Within r2SCAN, Pb3Zn3Se5Te (space group P3m1) is found to have a calculated electronic band gap of 0.48 eV.
Al2Ga2BP5 (space group R3m) (R3m chemical order, 14% hetero-pairs) was studied in HSE06, where its calculated electronic band gap equals 1.66 eV.
Within HSE06, Ba4As2S (space group Fd-3m) (lattice parameters set to Ba4P2S values) is found to have a calculated electronic band gap of 1.53 eV.
Zr2TiCrS8 (space group P-3m1) (lattice parameters set to Zr2TiTaS8 values) was studied in rev-vdW-DF2, where its calculated electronic band gap equals 0.00 eV.
Within r2SCAN, V2Mn2FeAl (space group Cmcm) (remark: doubtful) is found to have a calculated electronic band gap of 0.00 eV.
Within TASK, LaPbO2Br (space group I4mm) is found to have a calculated electronic band gap of 4.60 eV.
Within HSE06, Ga2S3 (space group Cm) (under uniaxial strain of +0.8% in the [001] direction) is found to have a calculated electronic band gap of 2.61 eV. In the lab, unstrained Ga2S3 (α) shows a band gap of 3.42 eV (77 K, transmission and reflectivity).
InGa4N5 (space group Cm) was studied in SCAN0, where its calculated electronic band gap equals 3.07 eV. In the lab, InGa4N5 (alloy, P63mc) shows a band gap of 2.66 eV (film, 45 nm, band-edge photoluminescence peak).
ZrTi2SnSe8 (space group P2) was studied in r2SCAN+D3(BJ), where its calculated electronic band gap equals 0.00 eV.
AgAl3Bi2Se2 (space group P-4m2) (P = 3 GPa) was studied in sX-LDA, where its calculated electronic band gap equals 0.19 eV.
Ni3In2 (space group P-3m1) (on the lattice of Au3In2) was studied in TPSS, where its calculated electronic band gap equals 0.00 eV.
double perovskite Sr2AlTaO6 (space group Fm-3m) (+2% uniaxial deformation along [110], cell otherwise fixed) was studied in HSE06, where its calculated electronic band gap equals 4.70 eV.
BeHg3SeTe3 (space group Amm2) (P = 1 GPa) was studied in B3PW91, where its calculated electronic band gap equals 0.90 eV.
Within r2SCAN, BC8 Si (under uniaxial strain of +3.6% in the [001] direction) is found to have a calculated electronic band gap of 0.00 eV. Experimentally, unstrained Si (Ia-3) has a band gap of 0.03 eV (far-infrared transmission).
Ni3PdSn3 (space group Cm) was studied in HSE06, where its calculated electronic band gap equals 0.00 eV.
Within PBE0, BaCoSeSO8 (space group Cm) (spins up-up-down) is found to have a calculated electronic band gap of 4.83 eV.
Within WC, Zr2AgNi3In2 (space group P-4m2) is found to have a calculated electronic band gap of 0.00 eV.
Within PBEsol, Ti6NbAl5 (space group Cmmm) ((010) biaxial strain, ε = +0.8%) is found to have a calculated electronic band gap of 0.00 eV.
rutile WO2 (space group P4_2/mnm) was studied in HSE06+D3(BJ), where its calculated electronic band gap equals 0.00 eV.
HgF (space group I4/mmm) was studied in HSE06+D3, where its calculated electronic band gap equals 2.51 eV.
Li9BiSb2 (space group Immm) was studied in LDA, where its calculated electronic band gap equals 0.62 eV.
Within HSE06, layered perovskite K2SrTa2O7 (under uniaxial strain of -2% in the [110] direction) is found to have a calculated electronic band gap of 3.62 eV. Measurements on K2SrTa2O7 (I4/mmm) find an optical gap of 3.8 eV (roughly, at an unstated temperature, by diffuse reflectance, on a powder).
Pd5Sn2 (space group P4/mmm) was studied in HSE06, where its calculated electronic band gap equals 0.00 eV.
Ag2CdSnSTe3 (space group Cm) (Cm order with 50% unlike pairs) was studied in HSE06, where its calculated electronic band gap equals 0.85 eV.